HSE06 gives Co1 La1 (R-3m, no. 166) a calculated band gap E<sub>g</sub> of 0.0 eV. Experiment gives O3 Te1 (VF3-type rhombohedral (phase I, beta-O3 Te1), R-3c) a band gap of 3.25 eV (powder). DD-RSH-CAM predicts that O3 Te1 (Pnna, no. 52) has a calculated band gap E<sub>g</sub> of 4.8 eV. HSE06 predicts that O8 Se1 Te3 (C2, no. 5) (at 4 gigapascals) has a calculated band gap E<sub>g</sub> of 4.3 eV. vdW-DF3-opt2 gives Zn1 Zr3 (I4/mmm, no. 139) a calculated band gap E<sub>g</sub> of 0.0 eV. HSE06 predicts that K1 La1 Se2 (R-3m, no. 166) has a calculated band gap E<sub>g</sub> of 3.0 eV. HSE06 gives ScIn2N3 (P-3m1) (-1% biaxial strain in the (0001) plane) a calculated band gap E<sub>g</sub> of 2.3 eV. OFR2 predicts that Pt1 Se3 Te1 Zr1 (P3m1, no. 156) has a calculated band gap E<sub>g</sub> of 0.0 eV. TM predicts that Cd4Se3Te (Pm) has a calculated band gap E<sub>g</sub> of 0.6 eV. HSE06 gives Na1 P1 Sr1 (F-43m, no. 216) a calculated band gap E<sub>g</sub> of 2.3 eV. HISS predicts that ordered In<sub>0.2</sub>Ga<sub>0.8</sub>As<sub>0.6</sub>Sb<sub>0.4</sub> (R3m, no. 160) (remark: doubtful) has a calculated band gap E<sub>g</sub> of 0.4 eV. PBEsol+DMFT predicts that Cr2 Ge1 Si1 Y1 (I4mm, no. 107) (remark: not the ground state) has a calculated band gap E<sub>g</sub> of 0.0 eV. r2SCAN gives Cs1 I3 Zn1 (Cmc2<sub>1</sub>, no. 36) (at 6 gigapascals) a calculated band gap E<sub>g</sub> of 3.1 eV.